CoNbO4 (C2/m) by DFT (r2SCAN) → G-modulus 81 GPa, modulus of elasticity 212 GPa
Ca2ScNbO6 (P21/c) by DFT (r2SCAN) → average volume per atom 12.2 Å³ per atom
SrGa2Ge2O8 (P21/c) by hybrid DFT (HSE06) → theoretical smallest valence-to-conduction band separation at the same k-point 5.16 eV
MgGa2Se2S2 (R-3m) by hybrid DFT (HSE06) → theoretical electronic band gap 2.38 eV
eta-Hf3N2 (R-3m) by DFT (r2SCAN) → average volume per atom 13.9 Å³ per atom
layered LiNbO2 by hybrid DFT (HSE06) → theoretical smallest valence-to-conduction band separation at the same k-point 2.40 eV
B20 RuGe (P213) by DFT (r2SCAN) → net spin moment 0.00 μB per atom
BiCu3S4 (Pmn21) by DFT (r2SCAN) → heat of formation -0.29 eV/atom
Fe5Co4Ge (C2/m) by DFT (r2SCAN) → average volume per atom 11.5 Å³ per atom
Na3Au2Sn (Fmm2) by DFT (r2SCAN) → heat of formation -0.34 eV/atom
Y3RuO7 (Amm2) by hybrid DFT (HSE06) → theoretical smallest valence-to-conduction band separation at the same k-point 2.50 eV
K2SrCdSb2 (Pmc21) by hybrid DFT (HSE06) → theoretical smallest valence-to-conduction band separation at the same k-point 0.86 eV, theoretical Eg^SOC 0.68 eV
chalcopyrite-type ZnGeP2 by DFT (r2SCAN) → average volume per atom 19.9 Å³ per atom [experiment: volume 20.05 Å³/atom (diffraction)]
Gd2Ni(SO4)2(TeO3)2 (P-1) by r²SCAN+U → energy above the convex hull of competing phases -33 meV per atom
HfSnF6 (Fm-3m) by DFT (r2SCAN) → net spin moment 0.00 μB per atom
(011)-oriented Sc6Ni2Rh surface (Immm), nonmagnetic calculation by DFT (r2SCAN) → surface energy σ 1.49 J m-2
Te3Se (C2/m) by r²SCAN+rVV10 → G-modulus 9 GPa, modulus of elasticity 25 GPa
Ta5Sn (Cmmm) by the RPA on formation and cohesion (on r²SCAN's orbitals) → cohesive energy E_coh from ACFDT-RPA 7.34 eV/atom
KInTe2 (I4/mcm) by hybrid DFT (HSE06) → theoretical electronic band gap 1.81 eV
Ca3Mn2O7 (I4/mmm) by DFT (r2SCAN) → density ρ 4.31 g/cm^3, energy above the convex hull of competing phases 18 meV per atom, cohesive energy Ec 5.44 eV/atom
MoMnPt6 (P4/mmm) by DFT (r2SCAN) → G-modulus 104 GPa, modulus of elasticity 274 GPa
Si2(CN2)N2 (Aea2) by DFT (r2SCAN) → average volume per atom 13.2 Å³ per atom
Fe2Ni (P-3m1) by PBEsol+DMFT at 600 K with a fixed double counting → spectral weight on magnetic ions normalised to the total at the poorer edge of the DMFT energy gap, assigned 0 if there is no gap or a broad band sets it 0.00 %
(122)-oriented Ti3Mo3B4 surface (Amm2) by DFT (r2SCAN) → surface energy σ 3.01 J m-2
MgO2 (Pa-3) by AFQMC on cohesion (against r²SCAN) → AFQMC correction to E_coh -0.05 eV/atom
chalcopyrite ZnSnAs2 (I-42d), (213) surface by DFT (r2SCAN) → surface energy σ 0.78 J m-2
(11-1)-oriented C12TeF10 surface (P21) by r²SCAN+D4 → surface energy σ 0.12 J m-2
ZnMo2O4 (Fd-3m), start: HSE06 by spin-polarised G₀W₀@HSE06 → onset of empty d states above EC in HSE06-based G0W0 0.03 eV
TlAl(CO3)2 (R-3) by hybrid DFT (HSE06) → theoretical smallest valence-to-conduction band separation at the same k-point 5.54 eV
Zn2PN3 (Cmc21) by hybrid DFT (HSE06) → theoretical smallest valence-to-conduction band separation at the same k-point 5.02 eV
RbInTe2 (I4/mcm) by DFT (r2SCAN) → bulk modulus B0 18 GPa
(111)-oriented NiSn2 surface (Fm-3m), nonmagnetic calculation by DFT (r2SCAN) → surface energy σ 0.65 J m-2